{"formula": "Cd2Zn6SeS5Te2", "sg": "Cmm2", "xc": "PBE+D3(BJ)", "formation energy [eV atom⁻¹]": -0.68}
{"formula": "Ag3BiSe3", "sg": "R3c", "xc": "AM05", "formation energy [eV atom⁻¹]": -0.08}
{"formula": "ordered Hf0.75Zr0.125Ti0.125N", "sg": "Cm, #8", "xc": "SevenNet-l3i5 (machine-learned potential)", "formation energy [eV atom⁻¹]": -1.73}
{"formula": "YGaO3 (yttrium gallium oxide)", "sg": "R3c, #161", "xc": "DFT (PBE)", "formation energy [eV atom⁻¹]": -2.64}
{"formula": "intermetallic WCoMo2", "sg": "C2/m, #12", "xc": "DFT (PBEsol)", "formation energy [eV atom⁻¹]": 0.17}
{"formula": "AgAu3", "sg": "P-3m1", "xc": "DFT (LDA)", "formation energy [eV atom⁻¹]": -0.02}
{"formula": "ordered Hf0.25Ti0.25Zr0.5O2", "sg": "P1, #1", "xc": "DFT (r2SCAN)", "remark": "doubtful: it includes the strain energy of another functional's geometry", "formation energy [eV atom⁻¹]": -3.69}
{"formula": "CdZnPbO4 (cadmium zinc lead oxide)", "sg": "Pmma, #51", "xc": "DFT (r2SCAN)", "formation energy [eV atom⁻¹]": -1.27}
{"formula": "Zn2PBr", "sg": "P3m1, #156", "xc": "MS2", "remark": "doubtful: it includes the strain energy of another functional's geometry", "formation energy [eV atom⁻¹]": -0.33}
{"formula": "intermetallic Ru2Pt", "sg": "Immm, #71", "xc": "DFT (PBE)", "formation energy [eV atom⁻¹]": 0.01}
{"formula": "C54 TiSi2", "sg": "Fddd", "experiment": "formation enthalpy -171 kJ/mol (solute-solvent drop calorimetry)", "xc": "DFT (LDA)", "formation energy [eV atom⁻¹]": -0.62}
{"formula": "wurtzite cadmium(II) telluride", "sg": "P6_3mc, #186", "experiment": "CdTe (F-43m): formation enthalpy -24 kcal/mol (300 K)", "xc": "MACE-MPA-0+D3(BJ) (machine-learned potential)", "formation energy [eV atom⁻¹]": -0.36}
{"formula": "Al4Te2SeS", "sg": "P3m1", "xc": "PET-OMAD-S+D3(BJ) (machine-learned potential)", "formation energy [eV atom⁻¹]": -0.42}
{"formula": "titanium(II) selenide (TiSe)", "sg": "P6_3/mmc, #194", "experiment": "TiSe (phase not stated): formation enthalpy -222 kJ/mol (298.15 K, provisional value, uncertainty 42 kJ/mol, phase homogeneity range uncertain, calorimetry)", "xc": "DFT (LDA)", "remark": "doubtful: it includes the strain energy of another functional's geometry", "formation energy [eV atom⁻¹]": -1.25}
{"formula": "ordered Cs3.5K2.5InAs3", "sg": "Pm, #6", "xc": "rev-vdW-DF2", "remark": "doubtful: it includes the strain energy of another functional's geometry", "formation energy [eV atom⁻¹]": -0.40}
{"formula": "NbTiS4 (niobium titanium sulfide)", "sg": "Pmn2_1, #31", "xc": "DFT (LDA)", "remark": "doubtful: it includes the strain energy of another functional's geometry", "formation energy [eV atom⁻¹]": -1.22}
{"formula": "K2Sn2CTe", "sg": "P3m1", "xc": "DFT (PBEsol)", "formation energy [eV atom⁻¹]": 0.25}
{"formula": "scheelite-type LuVO4", "sg": "I41/a", "xc": "DFT (PBEsol)", "formation energy [eV atom⁻¹]": -3.05}
{"formula": "Be2Mg2ZnO5", "sg": "Imm2", "xc": "LAK", "remark": "doubtful: it includes the strain energy of another functional's geometry", "formation energy [eV atom⁻¹]": -2.61}
{"formula": "ordered Ge0.5Si0.5O2", "sg": "Cmmm, #65", "xc": "rev-vdW-DF2", "remark": "doubtful: it includes the strain energy of another functional's geometry", "formation energy [eV atom⁻¹]": -2.31}
{"formula": "SrN2", "sg": "I4/mmm", "xc": "PET-OMAD-S (machine-learned potential)", "formation energy [eV atom⁻¹]": -0.66}
{"formula": "Pd2GeSi", "sg": "Pmn21", "xc": "DFT (PBEsol)", "formation energy [eV atom⁻¹]": -0.57}
{"formula": "B20 SnRh", "xc": "DFT (PBEsol)", "remark": "doubtful: it includes the strain energy of another functional's geometry", "formation energy [eV atom⁻¹]": -0.50}
{"formula": "NiCuAl", "sg": "Cm", "xc": "DFT (PBE)", "formation energy [eV atom⁻¹]": -0.27}
{"formula": "ordered Cd0.4Zn0.6S0.6Se0.4", "sg": "R3m, #160", "xc": "DFT (LDA)", "formation energy [eV atom⁻¹]": -0.70}
{"formula": "titanium(III) oxybromide (TiOBr)", "sg": "Pmmn, #59", "xc": "PBE+D3(BJ)", "formation energy [eV atom⁻¹]": -2.23}
{"formula": "NaLiPNbS6", "sg": "R3, #146", "xc": "DFT (PBEsol)", "remark": "doubtful: it includes the strain energy of another functional's geometry", "formation energy [eV atom⁻¹]": -0.62}
{"formula": "ordered Al1.25In0.75O3", "sg": "P1, #1", "xc": "DFT (PBEsol)", "formation energy [eV atom⁻¹]": -2.51}
{"formula": "NbTiSrBaO6", "sg": "Pmmm, #47", "xc": "DFT (r2SCAN)", "formation energy [eV atom⁻¹]": -3.28}
{"formula": "Nb4CN", "sg": "P2_1/m, #11", "xc": "DFT (r2SCAN)", "formation energy [eV atom⁻¹]": -0.78}
{"formula": "HfPtSi2 (hafnium platinum silicide)", "sg": "Pmc2_1, #26", "xc": "DFT (LDA)", "remark": "doubtful: it includes the strain energy of another functional's geometry", "formation energy [eV atom⁻¹]": -0.63}
{"formula": "In2GaAl2As5", "sg": "R3m", "xc": "DFT (LDA)", "remark": "doubtful: it includes the strain energy of another functional's geometry", "formation energy [eV atom⁻¹]": -0.30}